Computed values

With r²SCAN, we obtain for Nb1 O5 V1 in Pnma a K0 of 59 GPa.
With r²SCAN, we obtain for C1 Hf1 O32 Sc7 V7 in Fmm2 a shear modulus of 61 GPa and a Young's modulus of 164 GPa.
Calculations on patronite VS4 in C2/c with r2SCAN+rVV10 yield a maximum local magnetic moment of 0.96 μB, a saturation magnetisation μ_0M_s of 0.00 T and an energetic preference for ferromagnetism over the lowest-lying alternative ordering of -117 meV per magnetic atom.
Calculations on Bi1 O6 Sb1 Sr1 in P312 with HSE yield a V/N of 15.2 Å^3/atom.
When O3 Pb1 Zr1 (Pbam) is measured, the bulk modulus is 102 GPa. With r²SCAN, we obtain for O3 Pb1 Zr1 in Pbam a K0 of 125 GPa.
With r²SCAN, we obtain for Rh6 Ta1 Tl5 in Cmmm a K0 of 132 GPa.
Calculations on Ba1 Sb1 Tc3 Zr4 in I4/mmm with r²SCAN yield a magnetic moment of 0.00 μ_B/atom.
Calculations on the (102) surface of Ta2Co2GaAs in I-42d (no spin) with r²SCAN yield a work function of 4.36 eV.
With derived from HSE06, and from the study of doping limits (r2SCAN+rVV10, against HSE06's band edges), we obtain for HgIn4As4Se in R3m a width of the Fermi-level window between the doping limits of 0.23 eV.
With r²SCAN, we obtain for a (121)-oriented Be1 Ni1 W1 surface in Imma (nonmagnetic calculation) a γ_surf of 3.17 J/m².
Calculations on Bi1 K1 Mg2 Te1 in Pnnm with HSE06+D3 yield a theoretical minimum direct band gap of 1.88 eV, a theoretical Eg (with SOC) of 1.51 eV, a crystal density of 4.49 g/cc and a formation energy ΔEcp relative to the most competing phases of 16 meV/atom.
Calculations on O7 Pa2 Pb2 in Fd3̄m with r²SCAN yield a crystal density of 8.79 g/cc, a formation energy ΔEcp relative to the most competing phases of 79 meV/atom and a cohesive energy of the solid of 6.34 eV per atom.
Calculations on Ca4 Hf1 N4 in Cmcm with r²SCAN yield a crystal density of 4.29 g/cc, a formation energy ΔEcp relative to the most competing phases of 164 meV/atom and a cohesive energy of the solid of 4.95 eV per atom.
With r²SCAN, we obtain for Cu2 Ge1 O3 in Pma2 a V/N of 14.8 Å^3/atom.
With PBE0, we obtain for ordered Al₂PI₁.₆₂₅Br₁.₃₇₅ in P1 a magnetic moment of 0.00 μ_B/atom.
With r2SCAN+rVV10, we obtain for a (0001)-oriented Ag2 Ge1 Ra1 S4 surface in P3₁21 a γ_surf of 0.60 J/m².
With HSE, we obtain for Ca4 Ge1 S4 Se1 in C2/m a theoretical minimum direct band gap of 0.92 eV.
Calculations on a (010)-oriented Mg5 Y1 surface in P2₁/m with r²SCAN yield a work function of 3.69 eV.
Calculations on Ag2HgGeTe2S2 in C2 with r2SCAN+rVV10 yield a crystal density of 6.34 g/cc, a formation energy ΔEcp relative to the most competing phases of 47 meV/atom and a cohesive energy of the solid of 2.96 eV per atom.
In the lab, RbReO4 (I41/a) shows a bulk modulus of 19.5 GPa (synchrotron powder XRD in a diamond-anvil cell). With r²SCAN, we obtain for scheelite-type RbReO₄ a K0 of 22 GPa.
With r²SCAN, we obtain for ordered Ba₄Ga₂Hf₀.₅Ti₀.₅TeO₁₂ in R3̄m a magnetic moment of 0.00 μ_B/atom.
With HSE, we obtain for Ca4 La1 N1 O4 in I4/m a theoretical band gap of 1.88 eV.
Calculations on a (0001)-oriented Ge3 La1 surface in R3̄m with r²SCAN yield a work function of 3.46 eV.
With r2SCAN+rVV10, we obtain for Li2ZnGeSe2S2 in Pmn21 a shear modulus of 18 GPa and a Young's modulus of 46 GPa.